Benchmark for C10H3Cl6NO (P21)

Volume
- calculated, r²SCAN+rVV10: 15.42 Å³/atom
- lab: 15.84 Å³/atom (193 K, diffraction)